HSE run on Mg2Cd3S4Se (Imm2) finished: calculated smallest valence-to-conduction band gap at the same k-point = 2.612 eV
optPBE-vdW run on Cl2F2Fr2Hg (001) (I4/mmm, tetragonal), 8.0 Å thin film finished: calculated smallest valence-to-conduction band gap at the same k-point = 3.546 eV
GGA-PBEsol run on anatase-type O2Zr finished: calculated smallest valence-to-conduction band gap at the same k-point = 4.103 eV; vs measured: O2Zr (monoclinic, P21/c): smallest direct gap 5.3 eV (electron energy loss spectroscopy)
HISS+SOC run on BeCu2I4 (I-42m, tetragonal) finished: calculated smallest valence-to-conduction band gap at the same k-point = 3.912 eV
HSE run on BiClO2Pb (110) (Cmcm, orthorhombic), 20.4 Å thin film finished: calculated smallest valence-to-conduction band gap at the same k-point = 3.245 eV; vs measured: BiClO2Pb (Cmcm): optical gap 2.45 eV (at an unstated temperature, by diffuse reflectance, on a powder)
HSEsol run on In2S2Se (R-3m, rhombohedral), sheet, 1L nanosheet finished: calculated smallest valence-to-conduction band gap at the same k-point = 1.589 eV, reciprocal of the direction-averaged inverse hole effective mass = 0.698 m_0
HISS+SOC run on Br3ClCs2Hg (100) (Immm, orthorhombic), 5.4 Å thin film finished: calculated smallest valence-to-conduction band gap at the same k-point = 3.976 eV
HISS run on F4Pd (100) (Fdd2, orthorhombic), 13.8 Å thin film (remark: doubtful: the k-points may have missed a band edge, or a crossing of bands) finished: calculated smallest valence-to-conduction band gap at the same k-point = 2.547 eV
HISS run on MgZrO3 (R-3) finished: calculated smallest valence-to-conduction band gap at the same k-point = 7.204 eV
r²SCAN run on BiIn2Sb (110) (I-42d, tetragonal), 7.0 Å thin film finished: calculated smallest valence-to-conduction band gap at the same k-point = 0.477 eV
rVV10 run on Br2NbSe2 (C2/m, monoclinic), sheet, 1L nanosheet finished: calculated smallest valence-to-conduction band gap at the same k-point = 1.060 eV
HSE12 run on Ga2Ge2O7 (010) (C2/m, monoclinic), 8.5 Å thin film finished: calculated smallest valence-to-conduction band gap at the same k-point = 5.224 eV
HSE run on Pb3CdSnS5 (R3m), (11-20) surface, 8.2 Å film finished: calculated smallest valence-to-conduction band gap at the same k-point = 2.085 eV
r2SCAN+D3(BJ) run on HInKSb (11-20) (R3m, rhombohedral), 6.8 Å thin film finished: calculated smallest valence-to-conduction band gap at the same k-point = 0.889 eV
DFT-LDA run on Li2BrI (I-42d), (110) surface, 4.3 Å film finished: calculated smallest valence-to-conduction band gap at the same k-point = 4.770 eV
HISS run on CdN2Si (010) (Pna21, orthorhombic), 13.3 Å thin film finished: calculated smallest valence-to-conduction band gap at the same k-point = 3.679 eV